Simulation summary

PBEsol run on TiO2 [No. 180] (remark: doubtful) finished: hole effective mass (harmonic mean over directions) = 1.628 mₑ; vs experiment: TiO2 (anatase, I41/amd): hole mass 0.8 m_e
PBEsol run on Heusler InAu2Tm [No. 225] finished: net spin moment = 0.3 Bohr magnetons per atom
PBEsol run on TiGeO4 [No. 65], keeping the SnGeO4 lattice finished: Debye temperature from elastic constants = 708.2 K
BLYP run on Ru3VZr2Si3 [No. 38], biaxially strained by +1% in the (001) plane finished: net spin moment = 0.1 Bohr magnetons per atom
r²SCAN run on Ta2Re2SeTe7 [P3m1] finished: electronic density of states near the Fermi level (within about 0.4 eV) = 0.651 states/eV per atom
r²SCAN run on W2S3Se, 2D form (remark: doubtful) finished: ionisation energy = 5.9 eV
SevenNet-l3i5 (machine-learned potential) run on CdO [No. 225] finished: polycrystalline P-wave velocity = 4.844 km/s, isotropic aggregate VS = 2.321 km/s, Debye temperature from elastic constants = 324.6 K; vs experiment: Debye temperature 450 K
PBE run on chalcopyrite ZnGeAs2 [I-42d], -3% uniaxial strain along [001] finished: atomic volume = 23 Å³/atom; vs experiment: unstrained ZnGeAs2 (I-42d): volume 22.40 Å³/atom (diffraction)